Simulation summary

Experimentally, LaGaO3 (Pnma) has a band gap of 4.4 eV (orthorhombic perovskite). At the HSE06 with spin-orbit coupling level, orthorhombic lanthanum gallate (geometry: r2SCAN) shows a calculated bandgap of 5.42 eV. As measured, CsBr (Pm-3m) has a zone-centre TO phonon of 73.8 cm⁻¹. At the SCAN level, CsCl-type cesium bromide shows a TO(Γ) frequency of 71.6 cm⁻¹. At the PBE+D3 level, cobalt gallate (Imma, #74) (remark: D3 may have made this false) shows a heat of formation of -1.53 eV per atom. According to r²SCAN, SrBi2O6 (P-31m, #162) has a cohesive energy E_coh of 4.09 eV per atom. In experiments on LiF (Fm-3m), the band gap is 13.6 eV (NaCl structure). At the r²SCAN level, lithium fluoride shows a calculated bandgap of 10.33 eV. At the B3LYP, Reuss's bound, as under hydrostatic pressure level, GdFe3(BO3)4 (R32) shows a bulk elastic modulus of 164 GPa. According to r2SCANh, LiBaB9O15 (R-3c) (on the r2SCAN structure) has a calculated minimum direct band gap of 7.10 eV. According to HSE06, hexagonal lanthana (P-3m1, #164) has a C33 of 138 GPa, a C44 of 62.8 GPa and a C66 of 44.1 GPa. In experiments on RhPb (P6/mmm), the volume is 20.61 Å³/atom (diffraction). According to BLYP, RhPb (P6/mmm, #191) has a V/N of 23.1 A^3/atom. Measurements on Nb (Im-3m) find a bulk modulus of 171 GPa (bcc). According to revPBE, Nb (Im-3m) has a bulk elastic modulus of 166 GPa. According to r2SCANh, bismuth thiophosphate (Ibca, #73) (structure from r2SCAN with the rVV10 vdW correction) has a calculated minimum direct band gap of 2.33 eV. At the r2SCANh level, LaVI5O16 (P21/c, #14) (geometry: r2SCAN) shows a calculated bandgap of 2.89 eV.